DFT results

According to GGA-PBE, monoclinic PdPt2CoSi4 (space group #6) ((100)-plane biaxial strain: -2%) has a volume of 14 Å³ per atom. At the LDA level, monoclinic Sn2MgO4 (space group #12) shows a density of 5.956 g/cm³, a mean distance to the nearest neighbour of 2.036 Å, a lattice constant a of 13.03 Å, a lattice constant b of 3.124 Å, a lattice constant c of 10.14 Å and a β of the conventional cell of 118.3 °. According to optB88-vdW, tetragonal OsZrCa3O7 (space group #107) has a density of states within about 0.4 eV of the Fermi level of 0.280 states/eV per atom and a largest spin moment on one atom of 0.013 μB. According to GGA-PBE, orthorhombic CoSc3C4 (space group #71) (+2% biaxial (001) strain at constant perpendicular cell length) has a theoretical band gap of 0.0 eV. Measurements on unstrained CoSc3C4 (Immm) find a band gap of 0 eV (a metal, no gap). At the GGA-PBEsol level, triclinic Na5H7Se4O18 (space group #2) ((010)-plane biaxial strain: -1.2%) shows a volume of 12 Å³ per atom. In experiments on unstrained Na5H7Se4O18 (P-1), the volume is 11.94 Å³/atom (diffraction). According to WC, cubic InNiCu2 (space group #216) has an energy of formation of 0.0 eV per atom. At the PET-OMat-S (machine-learned potential) level, monoclinic ordered Hf0.5Ti0.5O2 (space group #13) shows a volume of 11 Å³ per atom. According to GGA-PBEsol, monoclinic MoTiSi4 (space group #11) has a volume of 14 Å³ per atom. According to r²SCAN, C15 Bi2K has a volume of 36 Å³ per atom. According to GGA-PBE, a two-dimensional structure of WTe2 (isotropic in-plane strain of +0.75%) has a theoretical band gap of 1.0 eV. At the GGA-PBEsol level, trigonal ordered Ga0.5Al0.5As (space group #156) (in the unit cell of GaAlP2) (remark: without LO-TO splitting) shows a top optical phonon of 409 cm⁻¹. At the PET-OMat-S (machine-learned potential) level, monoclinic CrTi2N3 (space group #12) (remark: without LO-TO splitting) shows a top optical phonon of 600 cm⁻¹. According to GW (G₀W₀@PBE), wurtzite GaP (space group #186) has a theoretical band gap of 2.1 eV. Measurements on GaP (P63mc) find a band gap of 2.19 eV (nanostructure, film, 10 K, photoluminescence excitation). According to GW (G₀W₀@PBEsol), 2H-WSSe (strained +3.6% in shear between [0001] and [11-20]) has a theoretical band gap of 1.1 eV. Experiment gives WSSe (P3m1) an optical gap of 1.89 eV (film, 1 layer, 4 K, reflectance contrast and photoluminescence). According to PET-OMat-S (machine-learned potential), orthorhombic LaRbSi4 (space group #47) has a bulk modulus of 32 GPa. According to AM05, monoclinic ordered CdS0.25Se0.5Te0.25 (space group #8) (-2% uniaxial strain parallel to [010]) has a theoretical smallest direct gap of 0.392 eV. According to GGA-PBEsol, orthorhombic Ni2Pt4Ge3 (space group #38) (+0.5% uniaxial strain parallel to [001]) has a theoretical band gap of 0.0 eV. At the r²SCAN level, rhombohedral Pt2Te3 (space group #166) (+3.6% uniaxial strain parallel to [0001]) shows a density of states within about 0.2 eV of the Fermi level of 0.258 states/eV per atom. According to HSE, tetragonal MnSe (space group #119) has a largest spin moment on one atom of 4.326 μB. According to HSE06@PBE, rhombohedral Ga2InBiO6 (space group #146) has a theoretical band gap of 3.0 eV. According to PET-OMat-S (machine-learned potential), NbW (space group Cmmm) (-0.75% uniaxial strain along [010]) (remark: without LO-TO splitting) has a top optical phonon of 220 cm⁻¹. According to r²SCAN, tetragonal SnHfSr2O6 (space group #123) (at 6 gigapascals) has a mean electron mass of 0.34 electron masses. According to GGA-PBE, tetragonal ordered Rb1.5K1.5AuO (space group #115) (+2.4% uniaxial strain parallel to [110]) has a theoretical smallest direct gap of 0.257 eV. According to PET-OMat-S (machine-learned potential), tetragonal Lu2CsCAs (space group #99) has a shear modulus (Hill average) of 14.52 GPa, a Young's modulus (Hill average) of 37.35 GPa, an elastic constant C11 of 65.96 GPa, an elastic constant C12 of 41.10 GPa, an elastic constant C13 of 9.13 GPa and an elastic constant C33 of 37.22 GPa.